Q: What does HSE12s give for a neutral In-site vacancy in trigonal PdNi2InSb (#156) (simulation box of 30 atoms)?
A: The average DOS within approximately ±0.4 eV of the Fermi level is 0.410 states/eV per atom.

Q: What does vdW-DF2 give for Cs2PaF7 (C2/c)?
A: The theoretical max. energy gap near EF is 4.207 eV and the theoretical occupied-unoccupied gap is 4.207 eV.

Task: estimate the PBEsol result for a vanadium substitutional on Mo (site 2 of 2) in rhombohedral Ca3MoO6 (#148) (1/4 substitution).
Answer: total spin magnetic moment of the cell 1 μ_B and largest local spin magnetic moment μ_spin 0.138 μ_B

Q: What does PBEsol give for tetragonal Co2Cu5 (#139)?
A: The atomic volume is 11.1 Å3/atom.

Q: What does B3LYP give for As substituting for Te (site 4 of 4) in HgZn7S4Te4 (P3m1) (1 in 12) (remark: doubtful)?
A: The total spin magnetic moment of the cell is 0.000 μ_B and the largest local spin magnetic moment μ_spin is 0.125 μ_B.

Q: What does HSE06 give for trigonal ZrTa4Nb3N8 (#156)?
A: The modulus of rigidity (Hill average) is 231.4 GPa, the aggregate Young's modulus Y (VRH) is 568.9 GPa, the second-order elastic constant C11 is 670.3 GPa, the second-order elastic constant C12 is 223.8 GPa, the second-order elastic constant C13 is 165.5 GPa and the second-order elastic constant C33 is 699.3 GPa.

Q: What does HSE06 give for a Pt substitutional on Bi in rhombohedral Bi2Se3 (#166) (1/14 substitution) (remark: doubtful: it includes the strain energy of another functional's geometry)?
A: The substitutional energy is 1.37 eV.

Task: estimate the PBEsol result for a (010)-oriented monoclinic PdAuBi4 surface (#14) (3.4-Å-thick slab).
Answer: average DOS within approximately ±0.2 eV of the Fermi level 0.559 states/eV per atom

Q: What does PBEsol give for hexagonal Ta4Cr3 (#191)?
A: The atomic volume is 15.1 Å3/atom.

Task: estimate the MACE-MPA-0 (machine-learned potential) result for InAl3As2Sb2 (P3m1).
Answer: formation energy -0.23 eV per atom

Task: estimate the PBEsol result for a neutral Y-site vacancy in rhombohedral RbLi2YCl6 (#148) (simulation box of 40 atoms).
Answer: total spin magnetic moment of the cell 3 μ_B and largest local spin magnetic moment μ_spin 0.401 μ_B

Task: estimate the r²SCAN+SOC result for a (311)-oriented face-centered cubic Ag surface (8.6-Å-thick slab) (remark: doubtful: it includes the strain energy of another functional's geometry).
Answer: surface formation energy 1.09 J m-2
Measurements on Ag (Fm-3m) find a mean surface energy of 1.14 J/m² (crystal-vapor).

Task: estimate the r2SCAN result for a (010)-oriented orthorhombic WTiO4 surface (#18) (9.9-Å-thick slab).
Answer: E_vac − E_VBM 5.17 eV

Task: estimate the HSE06 result for a (100)-oriented monoclinic Mn4FeNi5 surface (#12) (11.5-Å-thick slab) (remark: doubtful: it includes the strain energy of another functional's geometry).
Answer: surface formation energy 1.87 J m-2

Q: What does r²SCAN+rVV10+SOC give for a free-standing 2D crystal of hexagonal NiCl2 (#186) (1 layer thick)?
A: The theoretical VBM–CBM gap is 2.26 eV.
In experiments on bulk NiCl2 (R-3m), the band gap is 4.7 eV (single crystal, 100 K, photoconductivity).

Q: What does r2SCAN give for a (110)-oriented tetragonal Sc3Ru2Cu surface (#123) (4.5-Å-thick slab)?
A: The electron work function is 3.87 eV.